Calculations on Mo₆NbTaTi (Fmm2, #42) with HSE12s yield a calculated band gap of 0.00 eV.

With rVV10, we obtain for a 2D sheet of ordered W₀.₅Mo₀.₅S₂ (Cmm2, #35) (2 monolayers) a calculated band gap of 1.21 eV. Experiment gives W0.5Mo0.5S2 (alloy, P63/mmc) a band gap of 2.2 eV (1 layer, 300 K, scanning tunnelling spectroscopy).

Calculations on a neutral Xe interstitial in HfZrGe2As2 (P4mm) (24-atom cell, from the pure elements) with GGA-PBEsol yield an E_form of 8.20 eV.

With HSEsol+SOC, we obtain for a (001) film of Ba3Pd3Cu (about 15 Å thick (on the ordered crystal's own axes)) a calculated band gap of 0.00 eV.